First-principles data

At the DFT (PBEsol) level, rhombohedral ordered PbS0.5Se0.5 (space group R-3m) (under 1.5 GPa) shows a lattice parameter along the a axis of 4.212 Å, a c-axis length of 20.61 Å, a crystal density of 8.267 g cm⁻³, an average distance from each atom to its closest neighbor of 2.958 Å, a shortest center-to-vertex distance in the S coordination polyhedron of 2.938 Å and a longest S–X distance (X = first-shell neighbor) of 2.938 Å.
At the PBE+D3(BJ) level, ZnCd3Se4 (space group I-42m) (-2.4% uniaxial strain along [110], other dimensions held) (remark: without LO-TO splitting) shows a maximum zone-center phonon frequency (no LO-TO splitting) of 202 cm^-1.
At the DFT (PBEsol) level, orthorhombic tin dioxide (space group Fddd) shows a cell volume per atom of 23 Å3/atom. When SnO2 (P42/mnm) is measured, the volume is 11.91 Å³/atom (diffraction).
According to DFT (PBEsol), rutile titanium dioxide (space group P42/mnm) (remark: doubtful: it includes the strain energy of another functional's geometry) has a ΔE_f of -3.1 eV/atom. As measured, it has a formation enthalpy of -945 kJ/mol (rutile, 298 K).
At the DFT (PBEsol) level, monoclinic ordered In0.875Ga0.125As0.125Sb0.875 (space group Cm) shows a lattice parameter along the a axis of 29.70 Å, a unit-cell parameter b of 4.538 Å, a c-axis length of 7.857 Å, a crystal density of 5.671 g cm⁻³, an average distance from each atom to its closest neighbor of 2.733 Å and an interaxial angle β in the conventional cell of 95.07 degrees.
At the r2SCAN meta-GGA level, a two-dimensional (2D) nanosheet of magnesium iodide shows a conduction band minimum below the vacuum level of 2.4 eV.
At the DFT (PBEsol) level, trigonal Hf3W3Ti2C4 (space group P3m1) shows a DOS near E_F (about ±0.4 eV) of 0.729 states/eV per atom.
At the HSE06 hybrid DFT level, trigonal WTi3Se4Te4 (space group P3m1) (at the lattice parameters of WMo3Se4Te4) shows a calculated E_g of 0.0 eV.
At the SevenNet-0 (machine-learned potential) level, orthorhombic Rb2Cu3S4 (space group Fmmm) shows a bulk modulus K of 23 GPa.
According to DFT (PBE), rhombohedral ordered Hf0.5Zr0.5O2 (space group R-3m) has a cell volume per atom of 11 Å3/atom.
At the PBE+D3(BJ) level, trigonal NbMo3S4Se4 (space group P3m1) (+1.5% (0001) biaxial strain) shows a strain component in the direction normal to (0001) of -0.563 %.
At the DFT (PBE) level, rhombohedral B2NP (space group R3m) (+0.75% (0001) biaxial strain) shows a lowest ω_opt(Γ) (< 0 if imaginary) of 296.1 cm^-1.
According to r2SCAN meta-GGA, Cd3TeS2 (space group Cmc21) (+1.2% uniaxial strain along [100]) has a calculated E_g of 1.4 eV.
At the r2SCAN meta-GGA level, orthorhombic Pb3TiZr2O9 (space group Cmmm) (remark: doubtful) shows an effective mass of electrons of 0.72 m_0.
According to DFT (PBE), Ir4SiGe3 (space group R3) (remark: doubtful) has a DOS near E_F (about ±0.2 eV) of 0.121 states/eV per atom.
According to PBE+D3(BJ), trigonal ordered GaTe0.25Se0.25S0.5 (space group P3m1) has an average distance from each atom to its closest neighbor of 2.440 Å, a lattice parameter along the a axis of 3.766 Å, a c-axis length of 15.71 Å and a mean Ga-site bond distance (CN = 4) of 2.460 Å.
At the DFT (PBE) level, hexagonal BaZrSe3 (space group P63/mmc) shows a ΔE_f of -1.6 eV/atom.
At the PET-OMAD-S+D3(BJ) (machine-learned potential) level, Zn2NI (space group P3m1) shows a bulk modulus K of 58 GPa.
At the DFT (PBE) level, hexagonal ZrNiCu (space group P-62m) (+1.5% [1-100] uniaxial strain) shows a calculated E_g of 0.0 eV.
According to DFT-LDA, Zr4Al3 (space group P6/mmm) has a calculated E_g of 0.0 eV. In experiments on Zr4Al3 (P6/mmm), the band gap is 0 eV (metallic, no gap).
At the DFT (PBE) level, α-zirconium (space group P63/mmc) shows a cell volume per atom of 23 Å3/atom. When it is measured, the volume is 23.28 Å³/atom (diffraction).
At the DFT (PBE) level, WMoO6 (space group Pmm2) (remark: doubtful) shows a shortest center-to-vertex distance in the W coordination polyhedron of 1.764 Å.
At the SevenNet-l3i5 (machine-learned potential) level, trigonal NiAuCu2Sn4 (space group P3m1) shows a ΔE_f of -0.1 eV/atom.
At the SevenNet-l3i5 (machine-learned potential) level, tetragonal Ag4OI2 (space group I4/mmm) (at the lattice parameters of Na4OI2) (remark: without LO-TO splitting) shows a maximum zone-center phonon frequency (no LO-TO splitting) of 266 cm^-1.